Computed values

compound, symmetry, system, theory, remark, result, measured
ZrGeO4, I41/a, -, HSE06+D3, -, calculated direct band gap 6.07 eV, -
perovskite sodium magnesium trifluoride, #62, -, PBE+D3, -, a 5.526 Å; b-axis length 7.693 Å; lattice parameter c 5.368 Å, "a = 5.503 Å (291 K, X-ray powder diffraction, on the paper's own axes)"
orthorhombic HgBa2S5, #62, -, DFT-PBEsol, -, formation enthalpy -1.20 eV per atom, -
cubic tantalum(IV) carbide, -, -, HSE06+D3, -, formation enthalpy -0.77 eV per atom, formation enthalpy -146.5 kJ/mol (298 K)
tetragonal zirconium silicon sulfide, #129, -, rev-vdW-DF2, -, a 3.550 Å; lattice parameter c 8.073 Å, a = 3.55 Å (tetragonal)
hexagonal tungsten tetraboride, #194, -, optB86b-vdW, -, a 2.952 Å; lattice parameter c 10.998 Å, -
hexagonal cuprous hydride, #186, -, vdW-DF-cx, -, elastic constant C33 163 GPa; elastic constant C44 34.7 GPa; elastic constant C66 32.3 GPa, -
α-Sn, Fd-3m, -, PBE+D3, -, volume per atom 35.5 A^3/atom, volume 34.19 Å³/atom (diffraction)
orthorhombic stannous sulfide, #62, -, DFT-PBE, "of the electrons alone, at long wavelengths", refractive index (RI) 3.64; double refraction 0.204, "SnS (Pnma): refractive index 3.6 (single crystal, doped, infrared reflectivity)"
cubic terbium(III) nitride, #225, -, HSE06+D3, -, formation enthalpy -1.94 eV per atom, "formation enthalpy -350 kJ/mol (powder, 298 K, oxide melt solution calorimetry)"
matlockite-type barium chlorofluoride, #129, -, DFT-HSE06, -, bulk elastic modulus 43 GPa, "bulk modulus 44 GPa (single crystal, 298 K, ultrasonic pulse echo and Brillouin scattering)"
rock-salt lead monoselenide, -, -, HSEsol, -, calculated direct band gap 0.55 eV, "smallest direct gap 0.29 eV (rocksalt, 300 K)"
B20 rhenium monosilicide, -, -, DFT-PBE, -, a 4.797 Å, a = 4.775 Å (powder)
tetragonal InCsCl3, #87, geometry from r2SCAN plus rVV10 nonlocal correlation, r2SCANh, -, calculated bandgap energy 2.62 eV, "optical gap 2.9 eV (charge-ordered distorted double perovskite, 300 K, optical absorbance in diamond anvil cell)"
C15 Mo2Zr, #227, -, OFR2, -, bulk elastic modulus 201 GPa, bulk modulus 200.4 GPa (longitudinal and transverse sound velocities)
kamiokite (Mo3Fe2O8), -, -, DFT-PBE, -, volume per atom 11.2 A^3/atom, volume 11.16 Å³/atom (diffraction)
orthorhombic InBa2SbSe5, #36, -, PBE0, -, a 4.302 Å; b-axis length 19.213 Å; lattice parameter c 13.254 Å, "a = 4.305, b = 18.968, c = 13.034 Å (153 K, diffraction, on the paper's own axes)"
Cs3Cu2I5, Pnma, -, DFT-PBEsol, -, formation enthalpy -1.00 eV per atom, -
EuAuSb, P63/mmc, -, DFT-r2SCAN, -, a 4.698 Å; lattice parameter c 8.450 Å, "a = 4.669, c = 8.486 Å (diffraction)"
orthorhombic indium orthovanadate, -, -, optB86b-vdW, -, a 5.782 Å; b-axis length 8.511 Å; lattice parameter c 6.650 Å, "a = 5.758, b = 8.53, c = 6.587 Å (powder X-ray diffraction, on the paper's own axes)"
D03 GaFe3, #225, -, DFT (LDA), -, formation enthalpy -0.01 eV per atom, -
orthorhombic ZnCs2Ge3Se8, #19, -, r2SCAN-L, -, a 7.632 Å; b-axis length 12.966 Å; lattice parameter c 17.854 Å, "a = 7.576, b = 12.619, c = 17.654 Å (293 K, diffraction, on the paper's own axes)"
monoclinic YCd4O10B3, #8, -, revTPSS, -, a 7.947 Å; b-axis length 15.732 Å; lattice parameter c 3.501 Å; interaxial angle β 99.97 deg, -
sulvanite copper niobium selenide, -, -, PBE0, -, formation enthalpy -0.68 eV per atom, -
ferruccite (sodium borofluoride), -, -, MS2, -, calculated direct band gap 8.78 eV, -
CdI2-type cobaltous bromide, -, -, PBE+U, -, high-frequency relative permittivity 3.80, -
V4O7, P-1, -, revPBE+D3, -, longitudinal sound velocity 8.18 km s⁻¹; transverse sound velocity 4.23 km s⁻¹; Debye temperature 653 K, Debye temperature 729 K
CsCl-type IrSc, -, -, r2SCANh, -, total magnetic moment per atom 0.00 μB/atom, -
monoclinic KZn4B3O9, #13, at the r²SCAN equilibrium geometry, TASK, -, calculated bandgap energy 4.91 eV, -
LiSrBO3, P21/c, on the r2SCAN structure, r2SCANh, -, calculated direct band gap 6.27 eV, -
cubic Mn5Si3O12, #230, -, BLYP, in its own antiferromagnetic order, total magnetic moment per atom 0.00 μB/atom, -
rutile titanium(IV) oxide, #136, -, B3LYP, -, high-frequency relative permittivity 6.24, "electronic permittivity 7.37 (rutile, weighted mean over directions)"